DFT results

## Ti2Ga5Ge (P4/nmm)
DFT-r2SCAN results
bulk modulus: 112 GPa

## V11Se16 (P-1)
DFT-PBEsol results
bulk modulus: 82 GPa

## Zr36Au17C17PS (Cm)
DFT-r2SCAN results
bulk modulus: 154 GPa

## ZnW2O6 (Pmn21)
r2SCAN+U results
bulk modulus: 159 GPa

## beta-Sb2O3
DFT-r2SCAN results
bulk modulus: 24 GPa
experiment: bulk modulus 40 GPa (orthorhombic beta (valentinite), powder, 300 K, synchrotron XRD in diamond anvil cell)

## BaSr3Ag4 (Pm)
DFT-r2SCAN results
bulk modulus: 29 GPa

## Hf2NbMo2C4H (C2/m)
DFT-PBEsol results
bulk modulus: 262 GPa

## Hf5Os6Ga2 (I4/mmm)
DFT-PBEsol results
bulk modulus: 235 GPa